## Hf4PtS8Se2 (Cm), sheet, 1 layer
DFT (PBE) results
theoretical smallest direct gap: 0.950 eV

## beta-TaNO
HSE06@PBE results
theoretical smallest direct gap: 3.527 eV
experiment: smallest direct gap 2.67 eV (powder, optical)

## titania(010) (Pnma), thickness t = 9.2 Å
HSE06 hybrid DFT results
theoretical smallest direct gap: 4.778 eV
experiment: bulk TiO2 (anatase, I41/amd): smallest direct gap 3.5 eV

## Zn2SeS(11-20) (P3m1), thickness t = 5.8 Å
PBE0+D3(BJ)-ATM results
theoretical smallest direct gap: 4.264 eV

## Ga2AsSb(11-20) (P3m1), thickness t = 8.3 Å
r2SCAN meta-GGA results
theoretical smallest direct gap: 1.480 eV
experiment: bulk GaAs0.5Sb0.5 (alloy, F-43m): band gap 0.81 eV

## α-cristobalite silicon dioxide(001), thickness t = 7.0 Å
DFT (PBEsol) results
theoretical smallest direct gap: 3.625 eV
experiment: bulk SiO2 (P42/mnm): optical gap 8.75 eV (single crystal, 290 K, optical absorption threshold)

## gallium monosulfide (R-3m), 2D slab, 2 monolayers
revPBE+D3(BJ) results
theoretical smallest direct gap: 2.194 eV
experiment: GaS (3-layer polytype, R-3m): band gap 2.55 eV (film, room-temperature photoluminescence)

## theta-aluminium oxide(110), thickness t = 11.4 Å
r2SCAN meta-GGA results
theoretical smallest direct gap: 3.996 eV
experiment: bulk Al2O3 (α (corundum), R-3c): band gap 9.0 eV (approximate value)

## YAl2N3 (Cmc21), (110) surface, 15.0 Å film
DFT-LDA results
theoretical smallest direct gap: 2.181 eV

## CuGaSSe (Cc), (010) surface, 15.4 Å film
DFT-LDA results
theoretical smallest direct gap: 0.820 eV
experiment: bulk CuGaSSe (I-42d): optical gap 1.92 eV (absorption)

## Hf2S3Se (Cm), 2D slab, 3 monolayers
r2SCAN+D3(BJ)+SOC results
theoretical smallest direct gap: 1.177 eV

## AgCuBr2 (R3m), (11-20) surface, 6.3 Å film
DFT (PBE) results
theoretical smallest direct gap: 1.731 eV